| Compound | Space group | System | Method | Remark | Result | experiment |
|---|---|---|---|---|---|---|
| Nb2CN | Pm | -3% biaxial strain in the (100) plane | DFT-r2SCAN | - | lattice parameter a 6.447 Å; b-axis lattice constant 3.052 Å; c 8.666 Å; crystal density 8.251 g/cm3; mean nearest-neighbor separation 2.152 Å; maximum distance from Nb to its first-shell neighbors 2.307 Å | - |
| Pb₂ZrHfSe₆ (lead zirconium hafnium selenide) | Cm | - | DFT-PBEsol | doubtful | lattice parameter a 12.79 Å | - |
| Al₆ScInN₈ (aluminum scandium indium nitride) | R-3m | -1% biaxial strain in the (0001) plane | DFT-PBE | - | lattice parameter a 2.949 Å; c 58.82 Å; crystal density 4.879 g/cm3; mean nearest-neighbor separation 2.073 Å; smallest first-neighbour distance of aluminum 2.034 Å; maximum distance from Al to its first-shell neighbors 2.069 Å | - |
| CsKY₂Cd₂N₄ | I-42m | -0.8% biaxial strain in the (001) plane | DFT-PBEsol | - | lattice parameter a 5.850 Å; c 13.30 Å; crystal density 4.600 g/cm3; mean nearest-neighbor separation 2.434 Å; smallest first-neighbour distance of potassium 3.093 Å; maximum distance from K to its first-shell neighbors 3.257 Å | - |
| beta-Si3N4 | P63/m | +2% biaxial strain in the (0001) plane | DFT-PBE | - | lattice parameter a 7.814 Å; c 2.905 Å; crystal density 3.033 g/cm3; mean nearest-neighbor separation 1.759 Å; smallest first-neighbour distance of silicon 1.758 Å; maximum distance from Si to its first-shell neighbors 1.773 Å | unstrained Si3N4 (β, P63/m): a = 7.595, c = 2.902 Å (X-ray diffraction), density 3.1 g/cm³ (ceramic, hot-pressed) |
| Li₄VReO₆ (lithium vanadium rhenium oxide) | C2/c | - | PBE+U | - | lattice parameter a 5.134 Å; b-axis lattice constant 8.882 Å; c 9.900 Å; lattice angle β of the conventional cell 99.90 degrees | - |
| GdCuO2 | Ibam | - | PBE+U | - | lattice parameter a 4.771 Å; b-axis lattice constant 19.08 Å; c 4.970 Å | - |
| Sr₂Pb₂O₃S | Fmm2 | +0.8% biaxial strain in the (001) plane | rev-vdW-DF2 | - | lattice parameter a 7.749 Å; b-axis lattice constant 10.59 Å; c 8.294 Å; crystal density 6.538 g/cm3; mean nearest-neighbor separation 2.473 Å; smallest first-neighbour distance of sulfur 2.823 Å | - |
| WMoSe₄ (tungsten molybdenum selenide) | - | two-dimensional structure | DFT-PBEsol | - | lattice parameter a 3.269 Å; b-axis lattice constant 5.663 Å; mean nearest-neighbor separation 2.518 Å; height difference Δz between the highest and lowest atoms 3.338 Å; smallest first-neighbour distance of tungsten 2.517 Å; maximum distance from W to its first-shell neighbors 2.522 Å | - |
| Pd2GeBi | Cm | +0.5% uniaxial strain along [100] | DFT-PBE | - | lattice parameter a 7.088 Å; b-axis lattice constant 8.501 Å; c 5.421 Å; crystal density 10.56 g/cm3; mean nearest-neighbor separation 2.714 Å; smallest first-neighbour distance of germanium 2.632 Å | - |
| PtCoO₂ delafossite | - | at 3 GPa | DFT-PBEsol | - | lattice parameter a 2.794 Å; c 17.70 Å; crystal density 11.90 g/cm3; mean nearest-neighbor separation 1.906 Å; smallest first-neighbour distance of cobalt 1.880 Å; maximum distance from Co to its first-shell neighbors 1.880 Å | PtCoO2 (delafossite, R-3m) at ambient pressure: a = 2.82, c = 17.8 Å |
| SnSeS | P1 | - | PBE+D3(BJ) | - | lattice parameter a 6.499 Å; b-axis lattice constant 6.500 Å; c 7.002 Å; crystal density 5.279 g/cm3; mean nearest-neighbor separation 2.626 Å; smallest first-neighbour distance of selenium 2.699 Å | - |
| SnSiGe₂ | I-42d | -2% biaxial strain in the (001) plane | DFT-PBEsol | - | lattice parameter a 5.714 Å; c 11.77 Å; crystal density 5.047 g/cm3; mean nearest-neighbor separation 2.450 Å; smallest first-neighbour distance of silicon 2.396 Å; maximum distance from Si to its first-shell neighbors 2.396 Å | - |
| ZnCdSn₄O₆ (zinc cadmium tin oxide) | Cm | -0.75% biaxial strain in the (010) plane | DFT-PBE | - | lattice parameter a 9.824 Å; b-axis lattice constant 5.500 Å; c 8.530 Å; crystal density 5.865 g/cm3; mean nearest-neighbor separation 2.159 Å; smallest first-neighbour distance of oxygen 2.106 Å | - |
| Hf₂ZrO₆ (hafnium zirconium oxide) | P-3m1 | - | DFT-PBEsol | - | lattice parameter a 3.570 Å; c 8.746 Å; crystal density 9.361 g/cm3; mean nearest-neighbor separation 2.184 Å | - |
| InAlP₂ (indium aluminum phosphide) | P-4m2 | -0.5% uniaxial strain along [001] | DFT-PBEsol | - | lattice parameter a 4.015 Å; c 5.636 Å; crystal density 3.724 g/cm3; mean nearest-neighbor separation 2.419 Å; smallest first-neighbour distance of aluminum 2.384 Å; maximum distance from Al to its first-shell neighbors 2.384 Å | - |